Calculated properties

According to r²SCAN, the IrOsP7Si (011) surface (space group Pc) (remark: may be polar) has a specific surface energy of 1.50 J/m².
At the HSE06 with spin-orbit coupling where it matters level, Ga4O9Sc2 (space group P-3c1) shows a CBM effective mass of 0.38 m0.
According to HSE06, BaLa2O4 (space group Fd-3m) has an E_form of -3.25 eV atom⁻¹.
In the lab, Mg3NSb (Pm-3m) shows a smallest direct gap of 1.3 eV (film, 295 K, optical absorption onset). At the r2SCANh level, Mg3NSb (space group Pm-3m) shows a theoretical band gap of 1.68 eV.